Task: estimate the PBEsol+D3(BJ)-ATM result for zinc-blende BeS (F-43m) (-3% uniaxial strain along [001]) (remark: without LO-TO splitting).
Answer: highest optical phonon frequency at Γ 605 cm^-1

Q: What does PET-MAD-S 1.6 (machine-learned potential) give for rock salt scandium mononitride (No. 225) (remark: without LO-TO splitting)?
A: The highest optical phonon frequency at Γ is 364 cm^-1.
Experiment gives ScN (Fm-3m) a highest zone-centre phonon of 340.7 cm⁻¹ (film, spectroscopic ellipsometry).

Task: estimate the GGA-PBEsol result for Cu2InGaO4 (No. 12) (pressure: 2.5 GPa) (remark: without LO-TO splitting).
Answer: highest optical phonon frequency at Γ 694 cm^-1

Task: estimate the GGA-PBEsol result for Al2AsBi (No. 115) (remark: without LO-TO splitting).
Answer: highest optical phonon frequency at Γ 340 cm^-1